First-principles data

Within LAK, monoclinic Bi2Rh is found to have a calculated band gap of 0.00 eV. When Bi2Rh (phase not stated) is measured, the band gap is 0 eV (a metal, no gap). Within GFN1-xTB (tight binding), ordered InP0.2As0.8 [I-4] ((001)-plane biaxial strain: +2%) is found to have a lowest optical phonon at the zone centre (negative if imaginary) of 42.14 cm⁻¹. Within SevenNet-0 (machine-learned potential), Co3Mn [Pm-3m] is found to have a shear modulus (Hill average) of 60.40 GPa, a Young's modulus (Hill average) of 153.7 GPa, an elastic constant C11 of 162.9 GPa, an elastic constant C12 of 87.54 GPa, an elastic constant C44 of 82.86 GPa and a Poisson's ratio (Hill average) of 0.273. Within rVV10, Ni2Pd2Co3 [R3m] is found to have a net magnetic moment of 1.02 μB per atom. Within GGA-PBEsol, GaAl2AsSb2 [Imm2] (at 1.5 GPa) is found to have a longest distance from As to its first shell of neighbours of 2.493 Å and a change in volume of -2.422 %. Within DFT-LDA, MnSe [Pmc21] is found to have a net magnetic moment of 0.00 μB per atom. Within PET-OMat-S (machine-learned potential), MoZrCSi [R3m] is found to have a formation energy of -0.38 eV per atom. An isolated sheet of Al6TeS2Se3 was studied in HSE06@PBE, where its calculated smallest direct gap equals 2.759 eV. Within GGA-PBE, argutite (GeO2) (remark: doubtful) is found to have an energy relative to the P41212 structure of 1.78 meV/atom. Within r²SCAN, NbV2N3 [P-6] is found to have a volume of 10.1 Å³ per atom. Within SevenNet-0 (machine-learned potential), ScLiO2 [Pnma] (remark: without LO-TO splitting) is found to have a highest zone-center phonon frequency of 653 cm⁻¹. ordered WGe0.5Si1.5 [Cmmm] (uniaxially strained by -1% along [100]) was studied in GGA-PBE, where its density of states within about 0.4 eV of the Fermi level equals 0.169 states/eV per atom. Within CHGNet 0.3.0 (machine-learned potential), Ni [Fm-3m] ((111)-plane biaxial strain: +2.4%) is found to have a volume of 11.0 Å³ per atom. Measurements on unstrained Ni (Fm-3m) find a volume of 10.94 Å³/atom (diffraction). AlB3N4 [Imm2] was studied in PBE+D3(BJ), where its lattice constant a equals 2.638 Å, its lattice constant c equals 4.705 Å, its density equals 2.330 g/cm³, its mean distance to the nearest neighbour equals 1.499 Å, its shortest distance from N to its first shell of neighbours equals 1.366 Å and its longest distance from N to its first shell of neighbours equals 1.569 Å. Within HSE06+D3(BJ)-ATM, wurtzite MgO [P63mc] is found to have a calculated smallest direct gap of 5.094 eV. Experimentally, MgO (Fm-3m) has a band gap of 7.7 eV (approximate). Within GGA-PBEsol, Al8C3Si3 [Cm] (+1% biaxial strain in the (001) plane) is found to have a longest distance from Si to its first shell of neighbours of 2.923 Å and a strain normal to the (001) plane of -0.745 %. PtSnS2Se2 [P2/m] was studied in PBE+D3(BJ), where its volume equals 21.6 Å³ per atom. Within GGA-PBE, PtPb [P63/mmc] is found to have a volume of 23.5 Å³ per atom. As measured, it has a volume of 21.49 Å³/atom (diffraction). Within r²SCAN, HfVO4 [P4/mmm] is found to have a density of states within about 0.2 eV of the Fermi level of 0.117 states/eV per atom, a spin polarisation near the Fermi level of 99.95 % and a largest spin moment on one atom of 1.099 μB. InN [F-43m] was studied in r²SCAN, where its volume equals 15.7 Å³ per atom. Experimentally, InN (P63mc) has a volume of 15.39 Å³/atom (diffraction). Pb3S2Te [I4/mmm] was studied in DFT-LDA, where its formation energy equals -0.47 eV per atom. Within GW (G0W0 from PBE), zinc-blende InP [F-43m] is found to have a calculated band gap of 1.03 eV. Measurements on it find a band gap of 1.3 eV (sphalerite). Within MACE-MPA-0+D3(BJ) (machine-learned potential), HfSnS2Se2 [P3m1] (at 1 GPa) is found to have a volume of 22.7 Å³ per atom. Within GGA-PBEsol, Ni2Ge [Pnma] is found to have a density of states within about 0.4 eV of the Fermi level of 0.497 states/eV per atom.